DFT results

Q: What does PBE give for a Zn₃CdO₄(11-20) slab in P3m1, no. 156 (6.7 Å thick layer)?
A: The mean distance to the nearest neighbour is 1.952 Å, the distance between the film's outermost nuclei is 5.572 Å and the shortest distance between two atoms is 1.876 Å.

Task: estimate the LDA result for an YB₁₂(001) slab in Fm-3m, no. 225 (7.5 Å thick layer).
Answer: calculated band gap 0.00 eV
When bulk YB12 (Fm-3m) is measured, the band gap is 0 eV (a metal, no gap).

Task: estimate the AM05 result for the (0001) surface of α-Ga2O3 in R-3c (6.7 Å film) (remark: doubtful: it includes the strain energy of another functional's geometry).
Answer: surface energy 1.03 J/m²

Task: estimate the r2SCAN result for a neutral Hf vacancy defect (site 1 of 2) in Hf₆C₅ in C2/m, no. 12 (33-atom supercell, C-rich conditions).
Answer: formation energy 5.30 eV

Task: estimate the PBE result for MgSiO₃ in C2/m, no. 12.
Answer: mean electronic relative permittivity 3.189
When MgSiO3 (Pbca) is measured, the electronic permittivity is 2.66 (along c, 60 K, polarised infrared reflectance).

Task: estimate the HSE06@PBE result for γ-GaSe in R3m, no. 160.
Answer: calculated smallest direct gap 1.703 eV
Experiment gives it a band gap of 2.0 eV.

Q: What does SevenNet-l3i5 (machine-learned potential) give for Zr₂SO₃ in Pmn2₁, no. 31?
A: The volume is 12.3 Å³ per atom.

Task: estimate the PBEsol result for a Ga₃In₂P₅(11-20) slab in R3m, no. 160 (4.0 Å thick layer).
Answer: surface energy 0.60 J/m²

Task: estimate the r2SCAN result for AlScIn₂N₄ in Cm, no. 8 (remark: doubtful: it includes the strain energy of another functional's geometry).
Answer: formation energy -0.85 eV per atom

Q: What does MACE-MPA-0 (machine-learned potential) give for Zn₂CdMgO₄ in Cm, no. 8 (remark: without LO-TO splitting)?
A: The highest zone-center phonon is 523 cm⁻¹.

Task: estimate the LAK result for a free-standing 2D crystal of GeSb₂Se₄ in R3m, no. 160 (1-layer) (remark: doubtful).
Answer: electron affinity 4.36 eV

Task: estimate the r2SCAN result for a Mo₂W₅(100) slab in Fmmm, no. 69 (6.3 Å thick layer) (remark: doubtful: the cells may differ in a second way, such as a distortion that only some of them made, so their differences needn't come from the stated change).
Answer: work function 4.23 eV